Simulation summary

| formula | space group | system | measured | method | remark | result |
|---|---|---|---|---|---|---|
| CsLaTi2Se6 | P-6m2 | - | - | PET-OMat-S (machine-learned potential) | - | atomic volume 25.4 Å3/atom |
| Zn8S2Se3Te3 | Pm | - | - | PET-MAD-S 1.6 (machine-learned potential) | - | Hill shear modulus 27.61 GPa; Young's modulus E in the Hill approximation 71.42 GPa; Poisson's ratio νH in the Hill approximation 0.293; polycrystalline P-wave velocity 4.255 km s⁻¹; shear sound speed (polycrystalline) 2.301 km s⁻¹; θD from the mean sound velocity 265.0 K |
| GaAlNSb | Pmm2 | - | - | AM05 | - | DOS near EF (about ±0.2 eV) 0.320 states/eV per atom; mean carrier speed at the Fermi energy 7.586 10⁵ m/s |
| BaHf3O6 | P4/mmm | - | - | PBE | - | atomic volume 14.1 Å3/atom |
| AuAgCo2In2 | P-6m2 | - | - | PBE | not the ground state | spin polarization near EF -61.17 %; maximum atom-resolved spin moment 1.470 μB |
| InBiS2 | P-6m2 | - | - | SevenNet-l3i5 (machine-learned potential) | - | atomic volume 31.4 Å3/atom |
| La2GaAlO6 | R-3 | - | - | LDA | - | lattice parameter a 5.393 angstrom; c lattice constant 13.05 angstrom; D_calc 7.129 g/cm^3; average nearest-neighbour interatomic distance 1.999 angstrom |
| RuRhAl2 | P4/mmm | - | - | PET-OMat-S (machine-learned potential) | without LO-TO splitting | top zone-centre optical mode 358 1/cm |
| KLiTa2O6 | R3 | - | - | PBEsol | - | atomic volume 12.3 Å3/atom |
| MoAg6 | Fm-3m | -1.5% uniaxial strain along [111] | - | WC | - | DOS near EF (about ±0.2 eV) 0.508 states/eV per atom; spin polarization near EF -6.79 %; maximum atom-resolved spin moment 2.614 μB |
| Rb2AuCuO2 | C2/m | - | - | PBE+U+D4 | - | theoretical smallest valence-to-conduction band gap at the same k-point 1.657 eV |
| Pt3Ni3P2 | P-4m2 | - | - | PBEsol | - | atomic volume 12.7 Å3/atom |
| hexagonal BaBr2 | P-62m | - | BaBr2 (Pnma): volume = 33.90 Å³/atom (diffraction) | PBEsol | - | atomic volume 32.5 Å3/atom |
| Sn2GeSi5 | Cm | +0.8% uniaxial strain along [001] | - | PBEsol | - | E_strain 0.386 meV/atom; uniaxial stress (+ tensile, − compressive) 0.706 GPa |
| BaLi2Se2 | I4/mmm | - | - | WC | - | θD from the mean sound velocity 277.6 K |
| Si5C3Ge2 | I-4m2 | - | - | PBE | - | atomic volume 14.2 Å3/atom |
| HfTa2MoC4 | R3m | - | - | SCAN | doubtful: it includes the strain energy of another functional's geometry | E_f -0.57 eV atom⁻¹ |
| VNbO4 | Pbcn | - | - | SCAN | doubtful: it includes the strain energy of another functional's geometry | energy relative to the Pc phase -6.92 meV/atom |
| Ga2AlBN4 | Cm | - | - | HSEsol | - | theoretical smallest valence-to-conduction band gap at the same k-point 4.098 eV |
| Ti2V2Si3Hf | Pmmm | - | - | PBEsol | - | E_f -0.44 eV atom⁻¹ |
| CdHg2ZnS4 | Amm2 | biaxial ε∥ = +1.5%, (100) plane | - | PBEsol | - | d_max from S to its first coordination shell 2.572 angstrom; strain along the (100) plane normal -1.478 % |
| LiTiTe2 | P-3m1 | - | - | revPBE | - | magnetization M 0.17 Bohr magnetons per atom |
| Sb2S3 | C2/m | biaxial ε∥ = -3%, (001) plane | unstrained Sb2S3 (Pnma): band gap = 1.7 eV (0 K) | PBE0@PBE | - | theoretical E_gap 1.77 eV |
| Sn2Pt2S7Se | Cm | uniaxially strained by -3% along [100] | - | optB88-vdW | - | directional harmonic mean hole mass ⟨1/mh*⟩⁻¹ 0.763 m0 |